DFT results

[r2SCAN+rVV10, under hydrostatic pressure] huanzalaite (magnesium wolframate): K_0 = 154 GPa [observed: bulk modulus = 160 GPa (wolframite, powder, high-pressure x-ray diffraction)]
[r2SCAN+D3] NaScSe2O6 in Pnma: heat of formation = -1.89 eV atom⁻¹
[r2SCAN0] wurtzite AlN in P63mc: heat of formation = -1.69 eV atom⁻¹ [observed: formation enthalpy = -318 kJ/mol (hexagonal, 298 K)]
[AM05] Ca4GdO(BO3)3 (gadolinium calcium oxoborate) in Cm: single-crystal elastic constant C33 = 158 GPa, single-crystal elastic constant C44 = 29.2 GPa, single-crystal elastic constant C66 = 49.3 GPa